Calculated properties

| formula | symmetry | case | experiment | theory | remark | volume [Å³/atom] |
|---|---|---|---|---|---|---|
| TaNbS3Se | P3m1, no. 156 | +0.8% biaxial strain in the (0001) plane | - | PBE+D3(BJ) | - | 19.6 |
| ZnCd3Te4 | P-43m, no. 215 | - | - | Stillinger-Weber (force field) | - | 32.5 |
| ZrGa3 | Pm-3m, no. 221 | - | ZrGa3 (I4/mmm): volume = 17.21 Å³/atom (diffraction) | DFT-PBEsol | - | 16.8 |
| Co4GeSi3 | R3, no. 146 | at 8 GPa | - | DFT (LDA) | - | 10.4 |
| B3 aluminum phosphide | - | +1% biaxial strain in the (111) plane | - | DFT-PBEsol | - | 20.8 |
| PbVO2Se | P4/mmm, no. 123 | - | - | PET-OMat-S (machine-learned potential) | - | 16.6 |
| Cu | Fm-3m | - | volume = 11.50 Å³/atom (diffraction) | DFT (r2SCAN) | - | 11.5 |
| HfZr2NbO8 | I-4, no. 82 | - | - | DFT-PBEsol | - | 10.9 |
| Rb4TiSe4 | P-43m, no. 215 | - | - | DFT-PBEsol | - | 35.4 |
| hcp cadmium | - | - | volume = 21.59 Å³/atom (diffraction) | DFT (r2SCAN) | - | 21.8 |
| In2GeGa2Te5 | R3m, no. 160 | -0.5% biaxial strain in the (0001) plane | - | DFT-PBEsol | - | 26.5 |
| BiSbS3 | C2, no. 5 | - | - | PET-OMAD-S (machine-learned potential) | doubtful: it relaxed to a cell whose proportions differ from the given one's by over 8% | 24.5 |